DFT results

Calculations on Sr2BiNbO6 (space group P4/mmm, #123) with MACE-MPA-0 (machine-learned potential) yield a cell volume per atom of 15.6 A^3/atom.
Calculations on Mn2CoNi (space group Pmmm, #47) (-1.5% biaxial strain parallel to (001)) with PET-OMat-S (machine-learned potential) yield a cell volume per atom of 10.4 A^3/atom.
Measurements on SrTiO3 (Pm-3m) find a volume of 11.85 Å³/atom (diffraction). With PET-OMat-S (machine-learned potential), we obtain for cubic perovskite strontium titanium trioxide a cell volume per atom of 12.3 A^3/atom.
With GGA-PBEsol, we obtain for GeSiN2O (space group P21, #4) a cell volume per atom of 12.9 A^3/atom.
Calculations on BaSrZr2O6 (space group P4/mmm, #123) with PET-OMAD-S (machine-learned potential) yield a cell volume per atom of 14.3 A^3/atom.
With GGA-PBE, we obtain for ScRuP (space group P-62m, #189) (+2% biaxial strain parallel to (0001)) a cell volume per atom of 15.4 A^3/atom.
With rev-vdW-DF2, we obtain for AuTlI4 (space group P21/c, #14) (+1% biaxial strain parallel to (001)) a cell volume per atom of 39.8 A^3/atom.
With optB88-vdW, we obtain for ReSSe (space group R3m, #160) a cell volume per atom of 19.1 A^3/atom.
Experimentally, NaCl (Fm-3m) has a volume of 22.42 Å³/atom (295 K, diffraction). With GGA-PBEsol, we obtain for rock-salt NaCl (space group Fm-3m, #225) a cell volume per atom of 22.0 A^3/atom.
Calculations on KW3O9 (space group P6mm, #183) (ε_[0001] = +0.8%, uniaxial) with GGA-PBE yield a cell volume per atom of 14.4 A^3/atom.
With GGA-PBE, we obtain for SiGe (space group R-3m) a cell volume per atom of 22.1 A^3/atom.
In the lab, AlAs (F-43m) at ambient pressure shows a volume of 22.67 Å³/atom (diffraction). Calculations on B3 aluminium arsenide (under 3 GPa pressure) with LDA yield a cell volume per atom of 21.6 A^3/atom.